Simulation summary

At the PET-MAD-S 1.6 (machine-learned potential) level, ordered In0.5Ga0.5N [P3m1] shows a volume of 13.4 Å³ per atom.

At the SevenNet-0 (machine-learned potential) level, Mg2Zn3O5 [R3m] (at 6 GPa) shows a volume of 11.8 Å³ per atom.

At the SevenNet-l3i5 (machine-learned potential) level, ordered In0.4Ga0.6Sb [R3m] shows a volume of 32.7 Å³ per atom.

At the MACE-MPA-0 (machine-learned potential) level, CHfN4V4 [R3m] shows a volume of 9.4 Å³ per atom.

At the MACE-MPA-0 (machine-learned potential) level, P2SSeTh2 [P21/m] (pressurized to 3 GPa) shows a volume of 21.5 Å³ per atom.

At the r2SCAN+D3(BJ)-ATM level, 2H-aluminum monophosphide (+3% [1-100] uniaxial strain) shows a volume of 20.7 Å³ per atom.

At the revPBE+D3(BJ) level, carobbiite (potassium fluoride) (-1% [001] uniaxial strain) shows a volume of 19.2 Å³ per atom. Measurements on unstrained KF (Fm-3m) find a volume of 19.11 Å³/atom (diffraction).

At the GGA-PBE level, TaNbW2 [P2/m] (-1.5% uniaxial strain along [010]) shows a volume of 16.9 Å³ per atom.

At the DFT-LDA level, ordered GaTe0.25Se0.75 [P3m1] (+2.25% [11-20] uniaxial strain) shows a volume of 25.4 Å³ per atom.

According to rev-vdW-DF2, ordered MoSe0.5Te1.5 [P3m1] has a volume of 24.0 Å³ per atom.

At the MEAM (force field) level, Co3Cu4 [R-3m] shows a volume of 11.6 Å³ per atom.

According to SevenNet-l3i5 (machine-learned potential), HfTiSbP [P3m1] (P3m1 order with 25% unlike pairs) has a volume of 19.5 Å³ per atom.

According to GGA-PBEsol, Ba2BiNbO6 [P4/mmm] has a volume of 15.6 Å³ per atom.

According to MACE-MPA-0 (machine-learned potential), CuInSnO4 [Pmc21] has a volume of 12.4 Å³ per atom.

At the GGA-PBE level, Ga6PAs5 [Cm] (-2.25% biaxial strain in the (001) plane) shows a volume of 22.4 Å³ per atom.

According to PBE+D3(BJ), ordered Hg0.5Cd0.5Te [R3m] (remark: doubtful) has a volume of 35.6 Å³ per atom.